Computed values

With GGA-PBEsol, we obtain for Ni4CoPt in Pmmm, #47 an atomic volume of 11.3 Å3/atom.
With GGA-PBEsol, we obtain for SnZnCu2SSe3 in P1, #1 (-0.5% uniaxial strain along [001]) an atomic volume of 21.8 Å3/atom.
Calculations on RbCrSnSe4 in P1 (P1 order with 56% unlike pairs) with GGA-PBEsol yield an atomic volume of 28.6 Å3/atom.
Calculations on delafossite CoPtO2 (+3.38% shear strain between [1-100] and [0001]) with SOGGA11 yield a calculated band gap of 0.00 eV. As measured, unstrained CoPtO2 (delafossite 3R, R-3m) has a band gap of 0 eV (metallic, no gap).
With GGA-PBEsol, we obtain for In2CoSi2 in C2/m, #12 a DOS within ~0.2 eV of EF of 0.472 states/eV per atom.
Calculations on Co4IrAl5 in P4/mmm with PBEsol+DMFT yield a maximum long-time d-shell magnetic moment in the paramagnetic phase of 0.185 Bohr magnetons, a largest instantaneous d-shell moment m_inst of 1.333 Bohr magnetons and a quasiparticle mass enhancement factor m*/mb of 1.444.
With DFT-LDA, we obtain for AlGa2B2N5 in Imm2, #44 (+5.4% shear strain between [010] and [001]) (remark: doubtful) a conduction-band effective mass of 0.43 m_e.
With rev-vdW-DF2, we obtain for La2GeBr2 in P-3m1 (remark: without LO-TO splitting) a top zone-centre optical mode of 179 1/cm.
With r2SCAN+D3(BJ), we obtain for UO2H2 in R-3m, #166 an E_f of -1.59 eV/atom.
Calculations on AgLiSO4 in I-4, #82 with r²SCAN (remark: doubtful) yield a mh* (harmonic average over directions) of 8.568 m_e.
With PET-OMat-S (machine-learned potential), we obtain for Ga5AlCu2Ce2 in Amm2, #38 an atomic volume of 18.8 Å3/atom.
Calculations on PdPt5Ta4 in P4/mmm, #123 (+3% uniaxial strain along [100]) with r2SCAN+rVV10 yield an atomic volume of 16.0 Å3/atom.
With r²SCAN, we obtain for Mo3TiSi8 in Pm, #6 (on the lattice of TiMo3Ge8) a DOS within ~0.4 eV of EF of 0.376 states/eV per atom.
With r2SCAN+D3(BJ), we obtain for C6H8As2O4S in P2_1/m, #11 an atomic volume of 13.6 Å3/atom.
Calculations on C26H8Cl2F14N2O4 in P-1, #2 with SevenNet-l3i5+D3(BJ) (machine-learned potential) (remark: without LO-TO splitting) yield a top zone-centre optical mode of 3134 1/cm.
Calculations on PtCo2PdNi4 in Pmmm with OFR2 yield a DOS within ~0.2 eV of EF of 1.202 states/eV per atom, a spin polarisation near the Fermi level of -74.35 % and a largest on-site spin moment of 1.835 Bohr magnetons.